{"compound": "ZrCaAs2", "space_group": "#166", "method": "TPSS", "DOS near EF (about ±0.2 eV) [states/eV per atom]": 0.163, "average electron speed at the Fermi level [10⁵ m/s]": 5.917}
{"compound": "spinel trisilicon tetranitride", "system": "+0.8% biaxial strain in the (001) plane", "experimental value": "unstrained Si3N4 (P63/m): volume 10.39 Å³/atom (200 K, diffraction)", "method": "PBEsol", "volume per atom [Å3/atom]": 8.4}
{"compound": "MoS2", "system": "sheet", "method": "LDA", "mean 2D Young's modulus [N/m]": 138.6}
{"compound": "GaInPAs", "space_group": "#156", "system": "+1.8% shear strain between [1-100] and [11-20]", "method": "PBE", "mean NN distance [Å]": 2.504, "distance from phosphorus to the closest atom in its first coordination shell [Å]": 2.473, "maximum first-shell P–neighbour separation r_max [Å]": 2.583}
{"compound": "tetragonal PbTiO3", "space_group": "P4mm", "system": "-1.2% biaxial strain in the (100) plane", "method": "GW (G₀W₀@LDA)", "calculated minimum direct energy gap [eV]": 4.243}
{"compound": "Mn2CuAgAs2", "space_group": "#6", "system": "-1.5% uniaxial strain along [100]", "method": "LDA", "DOS near EF (about ±0.4 eV) [states/eV per atom]": 0.442, "largest local magnetic moment (spin contribution) [μB]": 3.721}
{"compound": "Cd7ZnSe8", "space_group": "P3m1", "system": "+1.2% shear strain between [11-20] and [0001]", "method": "PBEsol", "harmonic average of the effective mass of holes over crystal directions [m_0]": 0.171, "E_strained − E_unstrained [meV atom⁻¹]": 0.168, "shearing stress (τ) [GPa]": 0.160}
{"compound": "SnSSe", "system": "sheet, -1% biaxial strain in its plane", "method": "PBEsol", "lowest ω_opt(Γ) (< 0 if imaginary) [cm-1]": 134.4}
{"compound": "Al3InZn2O8", "space_group": "#8", "system": "-1% uniaxial strain along [100]", "method": "MACE-MPA-0 (machine-learned potential)", "volume per atom [Å3/atom]": 10.8}
{"compound": "GaInAsSb", "space_group": "#160", "method": "PET-MAD-S 1.6 (machine-learned potential)", "bulk elastic modulus [GPa]": 51}
{"compound": "InGaNSb", "space_group": "#160", "method": "LDA", "volume per atom [Å3/atom]": 19.3}
{"compound": "TaCdO3", "space_group": "#221", "system": "on the lattice of HgTaO3", "method": "vdW-DF", "lowest ω_opt(Γ) (< 0 if imaginary) [cm-1]": 58.51}
{"compound": "NiPtGeSi", "space_group": "#6", "system": "-1% biaxial strain in the (100) plane", "method": "PBEsol", "unit cell dimension a [Å]": 5.535, "cell parameter along the b axis [Å]": 3.439, "c [Å]": 5.817, "calculated density [g/cc]": 10.63, "mean NN distance [Å]": 2.347, "distance from platinum to the closest atom in its first coordination shell [Å]": 2.372}
{"compound": "Ti3CN2", "space_group": "#12", "system": "C2/m order", "method": "PBE", "DOS near EF (about ±0.4 eV) [states/eV per atom]": 0.348}
{"compound": "lithium aluminum disulfide", "space_group": "#156", "system": "+3% biaxial strain in the (0001) plane", "method": "PET-OMat-S (machine-learned potential)", "E_strained − E_unstrained [meV atom⁻¹]": 12.10, "average in-plane normal stress (+ tensile, − compressive) [GPa]": 3.063}
{"compound": "SnGeO4", "space_group": "#14", "system": "-1% biaxial strain in the (001) plane", "method": "rigid-ion Morse (force field)", "volume per atom [Å3/atom]": 10.5}
{"compound": "TiVS4", "space_group": "P-3m1", "system": "-2.4% biaxial strain in the (0001) plane", "method": "PBE+D3(BJ)", "volume per atom [Å3/atom]": 16.4}
{"compound": "Ge3Si3N8", "space_group": "#5", "system": "-0.5% uniaxial strain along [100]", "method": "PBEsol+D3(BJ)", "electron band mass [m_0]": 0.39}
{"compound": "VYAs2", "space_group": "#123", "system": "-3% biaxial strain in the (001) plane", "method": "PBEsol", "DOS near EF (about ±0.4 eV) [states/eV per atom]": 0.707, "largest local magnetic moment (spin contribution) [μB]": 1.830, "E_strained − E_unstrained [meV atom⁻¹]": 30.79, "average in-plane normal stress (+ tensile, − compressive) [GPa]": -8.752}
{"compound": "CoNiB2", "space_group": "P21/m", "system": "-0.8% uniaxial strain along [001]", "method": "PBEsol", "unit cell dimension a [Å]": 3.887, "cell parameter along the b axis [Å]": 2.991, "c [Å]": 5.567, "calculated density [g/cc]": 7.525, "mean NN distance [Å]": 1.935, "distance from nickel to the closest atom in its first coordination shell [Å]": 2.074}
{"compound": "MoZrS4", "system": "sheet", "method": "revPBE", "remark": "doubtful: it includes the strain energy of another functional's geometry", "ΔEf [eV/atom]": -0.93}
{"compound": "PbMgGe2N4", "space_group": "#8", "system": "at 7.5 GPa", "method": "rSCAN", "calculated energy band gap [eV]": 1.43}
{"compound": "gallium mononitride", "system": "-0.75% biaxial strain in the (0001) plane", "experimental value": "unstrained GaN (hexagonal, P63mc): band gap 3.45 eV", "method": "r2SCAN", "calculated minimum direct energy gap [eV]": 2.350}
{"compound": "NiMo3C2", "space_group": "#194", "method": "PBE", "largest local magnetic moment (spin contribution) [μB]": 0.000}